DFT results

Within GGA-PBE, α-zirconium (P6_3/mmc, #194) (+1% uniaxial strain along [0001]) is found to have a volume of 23.5 Å^3/atom. In the lab, unstrained Zr (P63/mmc) shows a volume of 23.28 Å³/atom (diffraction).

Lu4NiAl12 (Im-3m) was studied in GGA-PBE, where its volume equals 18.1 Å^3/atom.

Within GGA-PBE, Ga2Al3Sb4As (R3m, #160) is found to have a volume of 28.8 Å^3/atom.

Within GGA-PBEsol, HfTi3C3N (R3m, #160) (-1% biaxial strain in the (0001) plane) is found to have a volume of 10.2 Å^3/atom.